DFT results

Task: estimate the GLLB-SC result for Sc2S2Te (space group Immm, No. 71).
Answer: orientationally averaged effective hole mass (harmonic average) 0.333 m₀

Task: estimate the r2SCAN result for Ga5AlN2P4 (space group P3m1, No. 156) ((11-20) biaxial strain, ε = -0.8%).
Answer: mean atomic volume 17 Å³/atom

Q: What does mBEEF give for AlCu (space group Cmcm, No. 63)?
A: The D(E) averaged from about 0.2 eV below to about 0.2 eV above EF is 0.272 states/eV per atom and the Fermi velocity averaged over the Fermi surface is 10.04 10⁵ m/s.

Task: estimate the PBEsol result for Be2Pb3S3Se2 (space group R-3m, No. 166).
Answer: lowest optical-branch frequency at the BZ center (negative for an imaginary mode) -134.1 cm-1

Q: What does LDA give for RuC2 (space group Immm, No. 71) (remark: doubtful: it includes the strain energy of another functional's geometry)?
A: The E_f is 0.9 eV/atom.

Q: What does EAM (force field) give for Ta3TiMo2 (space group P4/mmm) (remark: without LO-TO splitting)?
A: The maximum zone-center phonon frequency (no LO-TO splitting) is 241 cm-1.

Q: What does HSE06+D3(BJ) give for HfSSe (space group P3m1) (-1.6% biaxial strain in the (0001) plane)?
A: The mean atomic volume is 22 Å³/atom.

Task: estimate the B3LYP result for Ga4AsPSb2 (space group I-4, No. 82) (+0.5% axial strain in the [100] direction) (remark: without LO-TO splitting).
Answer: maximum zone-center phonon frequency (no LO-TO splitting) 321 cm-1

Q: What does PET-OMat-S (machine-learned potential) give for B2Al2P3As (space group P3m1, No. 156)?
A: The VRH shear modulus G is 68.64 GPa, the Young's modulus (Voigt–Reuss–Hill average) is 167.5 GPa, the elastic tensor component C11 is 177.3 GPa, the elastic tensor component C12 is 50.80 GPa, the elastic tensor component C13 is 42.61 GPa and the elastic tensor component C33 is 286.0 GPa.

Task: estimate the PBEsol+D3(BJ) result for MgCd3O4 (space group P-43m, No. 215) (remark: doubtful: it includes the strain energy of another functional's geometry).
Answer: E_f -1.5 eV/atom

Q: What does HISS give for Ag2GeSTe2 (space group Cmc2_1, No. 36)?
A: The computed bandgap is 1.0 eV.

Task: estimate the HISS result for Ta3Fe3Ni3AlGa2 (space group Imm2, No. 44) (remark: doubtful: it includes the strain energy of another functional's geometry).
Answer: ΔH_mix relative to TaFeNiAl (F-43m) and TaFeNiGa (F-43m) 0.029 meV per atom

Task: estimate the r2SCAN result for D022 TiAl3.
Answer: 300 K lattice-scattering resistivity in the basal plane 9.253 uOhm cm, phonon-limited electrical resistivity ρc at 300 K 10.08 uOhm cm, λe-ph 0.169 and electron MFP at 300 K 16.01 nm
Measurements on TiAl3 (I4/mmm) find a resistivity of 20 μΩ cm (film, approximate value).

Q: What does PET-OMat-S (machine-learned potential) give for Pd5Co (space group P4/mmm, No. 123) (remark: not the ground state)?
A: The mean atomic volume is 15 Å³/atom.

Q: What does PET-MAD-S 1.6 (machine-learned potential) give for TaP2 (space group P6/mmm, No. 191) (remark: doubtful: it relaxed to a cell whose proportions differ from the given one's by over 8%)?
A: The mean atomic volume is 15 Å³/atom.

Q: What does OFR2 give for Hf2Ta3NbN6 (space group P-6m2, No. 187)?
A: The D(E) averaged from about 0.4 eV below to about 0.4 eV above EF is 0.271 states/eV per atom.

Task: estimate the PBEsol result for CsGaGeBrCl5 (space group P1, No. 1) (in the RbGaGeBrCl5 lattice).
Answer: mean nearest-neighbor separation 2.496 Å and average nearest-neighbor distance at the 7-coordinate Cs site 3.422 Å

Q: What does PBEsol+D3 give for Cs2CdSnCl6 (space group Fm-3m)?
A: The mean atomic volume is 30 Å³/atom.

Task: estimate the rMGGAC result for Rb2PI5 (space group I4mm, No. 107).
Answer: orientationally averaged effective hole mass (harmonic average) 1.878 m₀

Task: estimate the LDA result for KBaI3 (space group Cmcm, No. 63).
Answer: computed bandgap 3.4 eV

Task: estimate the PBEsol result for CsI2 (space group C2/m) (+4.5% shear strain between [010] and [100]).
Answer: computed min. direct gap 1.718 eV

Q: What does PET-OMat-S (machine-learned potential) give for Ga4C3 (space group R-3m, No. 166) (remark: without LO-TO splitting)?
A: The maximum zone-center phonon frequency (no LO-TO splitting) is 636 cm-1.

Task: estimate the BLYP result for Nb (space group Im-3m, No. 229) (-0.75% axial strain in the [001] direction).
Answer: mean atomic volume 19 Å³/atom
Experiment gives unstrained Nb (Im-3m) a volume of 17.98 Å³/atom (diffraction).

Task: estimate the PBEsol result for In3PAsSb (space group Imm2, No. 44).
Answer: VRH shear modulus G 25.04 GPa, Young's modulus (Voigt–Reuss–Hill average) 65.01 GPa, polycrystalline Poisson's ratio ν (Hill average) 0.298, estimated Vickers hardness (empirical correlation) 3.782 GPa, vL (polycrystal) 4.008 km/s and transverse sound velocity vt of the polycrystalline aggregate 2.150 km/s

Task: estimate the r2SCAN result for BaMgOS (space group P63mc).
Answer: ρ_calc 3.852 g cm⁻³, mean nearest-neighbor separation 2.218 Å, unit-cell edge length a 4.122 Å, cell length c 12.29 Å and avg. 1NN shell distance (Mg site) 1.898 Å

Q: What does r2SCAN give for ZrInGa2 (space group I-4m2, No. 119) (in the ZrInAl2 lattice)?
A: The basal-plane ρλ is 16.03 10⁻¹⁶ Ω m² and the product of resistivity and electron mean free path along the c direction is 17.44 10⁻¹⁶ Ω m².

Task: estimate the GAM result for stannite Cu2HgGeS4 ((110) biaxial strain, ε = -1%).
Answer: energy relative to the unstrained structure 1.661 meV per atom and direction-averaged in-plane stress σip (positive for tension) -1.105 GPa

Task: estimate the r2SCAN result for Al2BPAs2 (space group P3m1, No. 156) ((0001) biaxial strain, ε = -0.5%).
Answer: mean atomic volume 19 Å³/atom

Q: What does PET-MAD-S 1.6+D3(BJ) (machine-learned potential) give for AgAuBr2Cl2 (space group P-1, No. 2) (remark: without LO-TO splitting)?
A: The maximum zone-center phonon frequency (no LO-TO splitting) is 330 cm-1.

Q: What does PBEsol give for In3Al2N2As3 (space group R3m)?
A: The D(E) averaged from about 0.2 eV below to about 0.2 eV above EF is 0.074 states/eV per atom.

Q: What does GLLB-SC give for pyrite-type SnO2 (space group Pa-3, No. 205)?
A: The computed bandgap is 3.0 eV.
Experimentally, SnO2 (P42/mnm) has a band gap of 3.7 eV (n-type).

Q: What does r2SCAN give for TiP-type ZrAs (space group P63/mmc)?
A: The unit-cell edge length a is 3.831 Å, the cell length c is 12.89 Å, the ρ_calc is 6.734 g cm⁻³, the mean nearest-neighbor separation is 2.707 Å, the shortest center-to-vertex distance in the Zr coordination polyhedron is 2.675 Å and the maximum first-shell Zr–neighbour separation r_max is 2.801 Å.
When ZrAs (P63/mmc) is measured, a = 3.8, c = 12.87 Å (hexagonal).